HSE06 hybrid DFT predicts that ordered PbSnSe$_{1.8}$S$_{0.2}$ in #8 has a calculated electronic band gap of 1.05 eV.

HSE06 hybrid DFT predicts that Sr$_3$Cu$_3$Mn$_2$O$_4$S$_3$ in #3 has a calculated electronic band gap of 0.00 eV.

r2SCAN meta-GGA predicts that CoFe$_{23}$SbS$_{47}$ in #6 has a calculated electronic band gap of 0.89 eV.

HSE06 hybrid DFT predicts that In31TcO32 in P4mm has a calculated electronic band gap of 0.43 eV.

HSE06+D3 gives ordered MgTe$_{0.2}$Se$_{0.6}$S$_{0.2}$ in #160 a calculated electronic band gap of 1.47 eV.

HSE06 hybrid DFT predicts that InGa3(BO3)4 in C2/c has a calculated electronic band gap of 4.94 eV.

HSE06 hybrid DFT gives Rb$_7$Ga(BF$_4$)Br$_7$ in #160 a calculated electronic band gap of 4.81 eV.

HSE06 hybrid DFT gives AuGaO$_2$ in #119 a calculated electronic band gap of 1.13 eV.

HSE06 hybrid DFT gives CsVN$_2$ in #227 a calculated electronic band gap of 1.28 eV.

HSE06 hybrid DFT predicts that CsPaS$_3$ in #221 has a calculated electronic band gap of 2.09 eV.

r2SCAN meta-GGA gives SrHfF$_6$ in #225 a calculated electronic band gap of 8.05 eV.

HSE06 hybrid DFT predicts that Ba4La2Ti3Nb2O18 in R-3m has a calculated electronic band gap of 3.88 eV.

HSE06 hybrid DFT predicts that NaSr2Ta5O10 in P21/m has a calculated electronic band gap of 1.84 eV.

HSE06 hybrid DFT gives LiMgBN$_2$ in #119 a calculated electronic band gap of 3.84 eV.

PBE0 gives Ca$_{18}$Mg$_5$PtO$_{24}$ in #1 a calculated electronic band gap of 4.78 eV.

r2SCAN+rVV10 gives NaAgSnTe$_2$ in #62 a calculated electronic band gap of 1.02 eV.

HSE06 hybrid DFT predicts that ScIn$_7$O$_{12}$ in #148 has a calculated electronic band gap of 3.07 eV.

HSE06 hybrid DFT gives Ba$_2$MgO$_3$ in #15 a calculated electronic band gap of 5.08 eV.

HSE06 hybrid DFT gives ordered ZnIn$_{0.5}$Al$_{1.5}$Se$_4$ in #81 a calculated electronic band gap of 2.82 eV.

G0W0 with spin-orbit coupling predicts that GaThSe$_3$ in #148 has a calculated electronic band gap of 2.05 eV.

r2SCAN+rVV10 predicts that Sc3AlN2 in P63/mmc has a calculated electronic band gap of 0.00 eV.

HSE06 hybrid DFT gives MgSc$_2$Si$_2$O$_8$ in #14 a calculated electronic band gap of 6.57 eV.

HSE06 with spin-orbit coupling gives AuVO$_3$ in #57 a calculated electronic band gap of 0.95 eV.

r2SCAN+rVV10 gives Ti$_2$TaBi in #129 a calculated electronic band gap of 0.00 eV.

HSE06 hybrid DFT gives NiAl$_3$Si$_2$O$_{10}$ in #34 a calculated electronic band gap of 2.90 eV.

HSE06 hybrid DFT gives AgTaMoS$_4$ in #51 a calculated electronic band gap of 0.83 eV.

r2SCAN+U+rVV10 predicts that Co$_4$(HPO$_2$Cl)(H$_2$PO$_2$)$_3$Cl$_4$·4H$_2$O in #1 has a calculated electronic band gap of 3.64 eV.

DD-RSH-CAM gives magnesium oxide in #166 a calculated electronic band gap of 8.25 eV. In experiments on MgO (rock salt, Fm-3m), the band gap is 7.83 eV.

r2SCAN meta-GGA gives Tl$_2$Zr$_4$N$_3$ in #166 a calculated electronic band gap of 0.00 eV.

HSE06 hybrid DFT gives Ba$_2$Sr$_6$YbS$_9$ in #162 a calculated electronic band gap of 1.53 eV.

HSE06 hybrid DFT predicts that ordered CsLaTa$_{1.5}$Nb$_{0.5}$O$_7$ in #35 has a calculated electronic band gap of 3.46 eV.

an optimally tuned hybrid gives BeSiP$_2$ in #122 a calculated electronic band gap of 2.01 eV.